| formula | space group | case | functional | remark | calculated electronic band gap [eV] | observed |
|---|---|---|---|---|---|---|
| orthorhombic TiGeSi (110) surface | #22 | 4.3 Å film | RPBE | - | 0.00 | - |
| Pd4Si3Ge | R3 | - | PW91 | - | 0.00 | - |
| monoclinic ZrSSe | #12 | - | HSE06@PBE | - | 1.33 | ZrSSe (P-3m1): band gap 1.46 eV (single crystal, n-type, approximate) |
| rhombohedral SnZnMgSiO6 | #146 | - | DFT (LDA) | - | 2.83 | - |
| tetragonal TiHfO4 | #119 | - | HSEsol | - | 3.80 | TiHfO4 (orthorhombic, Pbcn): optical gap 3.42 eV (film, as deposited, indirect allowed transition, XPS Hf:Ti 0.48:0.52, optical absorption) |
| hexagonal VTl2CS (11-20) surface | #187 | 3.5 Å film | DFT (r2SCAN) | - | 0.69 | - |
| orthorhombic Mo2ZrN3 (010) surface | #36 | 22.5 Å film | BLYP | - | 0.00 | - |
| monoclinic PbNCSCl | #11 | - | hybrid DFT (HSE06) | - | 3.73 | - |
| orthorhombic tridymite (SiO2) | #20 | (110)-oriented surface, 8.7 Å film | DFT (LDA) | - | 5.61 | bulk SiO2 (phase not stated): band gap 9.0 eV (indirect) |
| trigonal Al2NP (11-20) surface | #156 | 5.2 Å film | hybrid DFT (HSE06) | - | 2.30 | - |
| orthorhombic InTe | #58 | - | TPSS | - | 0.39 | InTe (I4/mcm): band gap 0.22 eV (polycrystal, optical absorption) |
| 2H-WS2 | #194 | 2D slab, 3 layers | HSE06@PBE | - | 1.73 | WS2 (monolayer, P63/mmc): optical gap 2.01 eV (monolayer, 295 K, photoluminescence) |
| orthorhombic InAgCs2Br3Cl3 | #42 | - | WC | - | 0.27 | - |
| CuSn | - | (10-10)-oriented film, about 7 Å thick, with Bi for the outermost Sn | optB88-vdW | - | 0.00 | - |
| 2H-WTe2 | - | - | HSE06@PBE | - | 1.26 | WTe2 (Pmn21): band gap 0.07 eV (nanostructure, 1 layer, micro-focus laser ARPES at 30-40 K) |
| FeVO4 | Cmcm | - | DFT-PBE | not the ground state | 0.00 | FeVO4 (phase I, P-1): band gap 2.1 eV |